{"formula": "Fe2CoGe", "sg": "F-43m", "case": "Li substituting for Ge, 1 in 8", "xc": "r²SCAN", "D(E) averaged from about 0.4 eV below to about 0.4 eV above EF [states/eV per atom]": 0.634, "electron spin polarization in an energy window around EF [%]": -33.91, "total magnetic moment per cell [μ_B]": 45.9, "maximum atom-resolved spin moment [μ_B]": 2.777}
{"formula": "Ag1 Au7 In2 Sn2", "sg": "C2/m", "case": "substitutional Bi on the Sn site (BiSn), substituted fraction x = 1/4", "xc": "SG4", "remark": "doubtful: it includes the strain energy of another functional's geometry", "ΔE_sub [eV]": 0.33}
{"formula": "Fe2 Ni1 Pt1(1 0 0) surface", "sg": "I-4m2", "case": "3.7 Å thick film", "xc": "r²SCAN", "remark": "doubtful: it includes the strain energy of another functional's geometry", "E_surf [J/m²]": 2.23}
{"formula": "Ba3 Ge2 Mg1(0 1 0) surface", "sg": "Ibam", "case": "7.7 Å thick film", "xc": "r²SCAN", "ionization potential [eV]": 1.79}
{"formula": "YC3O6H3", "sg": "R3m", "xc": "HSE12", "calculated widest gap in the density of states around EF [eV]": 6.425, "calculated HOMO-LUMO gap [eV]": 6.425}
{"formula": "Al1 H1 P1 Rb1(11-20) surface", "sg": "P6₃mc", "case": "9.9 Å thick film", "xc": "LDA", "remark": "doubtful: it includes the strain energy of another functional's geometry", "E_surf [J/m²]": 0.61}
{"formula": "Ag1 F6 Fr2", "sg": "Fm-3m", "case": "substitutional Cu on the Ag site (CuAg), substituted fraction x = 1/4", "xc": "r²SCAN", "D(E) averaged from about 0.4 eV below to about 0.4 eV above EF [states/eV per atom]": 0.228, "electron spin polarization in an energy window around EF [%]": 96.07, "total magnetic moment per cell [μ_B]": 4, "maximum atom-resolved spin moment [μ_B]": 0.941}
{"formula": "Cl2 Mg1 O8", "sg": "P2₁/c", "case": "substitutional F on the O site (FO) (site 4 of 4), substituted fraction x = 1/32", "xc": "r²SCAN", "total magnetic moment per cell [μ_B]": 1, "maximum atom-resolved spin moment [μ_B]": 0.236}
{"formula": "As2 In3 P1", "sg": "Pm", "xc": "r²SCAN", "length of lattice vector a [Å]": 7.395, "b-axis length [Å]": 4.273, "cell length c [Å]": 10.46, "β (conventional cell) [degrees]": 90.05}
{"formula": "Ir5 Mo4 V1", "sg": "P4/mmm", "xc": "PBEsol", "K0 [GPa]": 331}
{"formula": "15R-SiC", "sg": "R3m", "case": "Zn substituting for Si (site 3 of 5), 1 in 35", "xc": "r²SCAN", "total magnetic moment per cell [μ_B]": 2, "maximum atom-resolved spin moment [μ_B]": 0.317}
{"formula": "Fe1 Ge1 Hf1(1 0 0) surface", "sg": "P4/nmm", "case": "9.6 Å thick film", "xc": "r²SCAN", "remark": "doubtful", "WF [eV]": 4.37}
{"formula": "Bi6 Ca8 Sr1(0001) surface", "sg": "R-3", "case": "14.5 Å thick film", "xc": "HSE06", "calculated band gap Eg [eV]": 1.32}
{"formula": "C2 Fe1 Sc2(0 1 0) surface", "sg": "C2/m", "case": "9.2 Å thick film", "xc": "HSE06", "remark": "doubtful: it includes the strain energy of another functional's geometry", "E_surf [J/m²]": 1.33}
{"formula": "In6GaP5As2", "sg": "Cm", "case": "Te substituting for As (site 1 of 2), 1 in 6", "xc": "PBEsol", "ΔE_sub [eV]": 0.64}
{"formula": "Ag4 Ca1 P2(0 0 1) surface", "sg": "P4₂/mnm", "case": "6.1 Å thick film", "xc": "optB88-vdW", "D(E) averaged from about 0.2 eV below to about 0.2 eV above EF [states/eV per atom]": 0.204}
{"formula": "Al1 B2", "sg": "P6/mmm", "case": "substitutional Sn on the Al site (SnAl), substituted fraction x = 1/8", "xc": "r²SCAN", "ΔE_sub [eV]": 3.86}
{"formula": "Al5 Ti2", "sg": "P-1", "xc": "r²SCAN", "D(E) averaged from about 0.4 eV below to about 0.4 eV above EF [states/eV per atom]": 0.551}
{"formula": "Ti3Au5", "sg": "P4/mmm", "case": "(110) surface, 4.8 Å film", "xc": "PBEsol", "E_surf [J/m²]": 1.40}
{"formula": "As2 Ga1 In5 Sb4(1 0 0) surface", "sg": "C2", "case": "6.7 Å thick film", "xc": "r²SCAN", "E_surf [J/m²]": 0.51}
{"formula": "Co1 Ni1", "sg": "R-3m", "measured": "Co1 Ni1 (alloy, Fm-3m): ordered moment 1.8 μB (for Co, neutron diffuse scattering)", "xc": "LDA", "D(E) averaged from about 0.4 eV below to about 0.4 eV above EF [states/eV per atom]": 1.318, "electron spin polarization in an energy window around EF [%]": -53.46, "maximum atom-resolved spin moment [μ_B]": 1.560}
{"formula": "Al2 Cu1 Mo5", "sg": "P-4m2", "xc": "HSEsol", "D(E) averaged from about 0.4 eV below to about 0.4 eV above EF [states/eV per atom]": 0.432}
{"formula": "Ti3CuZn2", "sg": "P4/mmm", "case": "(110) surface, 3.9 Å film", "xc": "HSE06", "WF [eV]": 3.74}
{"formula": "YSc3O6", "sg": "Pmn21", "xc": "MACE-MPA-0 (machine-learned potential)", "enthalpy of formation [eV atom⁻¹]": -3.50}
{"formula": "Sc2 Ti1 Zn3", "sg": "P4/mmm", "xc": "PBEsol", "remark": "without LO-TO splitting", "highest optical phonon frequency at Γ [cm⁻¹]": 231}
{"formula": "Cu5 Ge1 Pt4(0 0 1) surface", "sg": "P-1", "case": "11.5 Å thick film", "xc": "PBEsol", "remark": "doubtful: the average over energy may be far from the value at the Fermi level itself, and can even change the other way", "D(E) averaged from about 0.2 eV below to about 0.2 eV above EF [states/eV per atom]": 0.353}
{"formula": "Ga2 O4 Sn1", "sg": "Ama2", "case": "substitutional N on the O site (NO) (site 1 of 3), substituted fraction x = 1/24", "xc": "WC", "total magnetic moment per cell [μ_B]": 1, "maximum atom-resolved spin moment [μ_B]": 0.344}
{"formula": "Ag1 Au8 Pd2", "case": "(110) surface slab, with a thickness of about 8 Å, orientation given in the ordered crystal's own axes", "xc": "r²SCAN", "WF [eV]": 5.02}
{"formula": "Al11 La1 Rh1", "sg": "P-1", "xc": "PBEsol", "D(E) averaged from about 0.4 eV below to about 0.4 eV above EF [states/eV per atom]": 0.414}
{"formula": "Ag2 Ba1 Ga4 Pd1", "sg": "R-3m", "case": "substitutional Ni on the Pd site (NiPd), substituted fraction x = 1/4", "xc": "HISS", "D(E) averaged from about 0.4 eV below to about 0.4 eV above EF [states/eV per atom]": 0.325}
{"formula": "As1 Mn1 O8 Y2(1 0 0) surface", "sg": "I-4m2", "case": "3.5 Å thick film", "xc": "HISS", "magnetic moment [Bohr magnetons per atom]": 0.17}
{"formula": "TaMoSe4", "case": "neutral Mo-on-Ta antisite in a sheet, 36-atom cell", "xc": "HSE06", "WF [eV]": 5.68}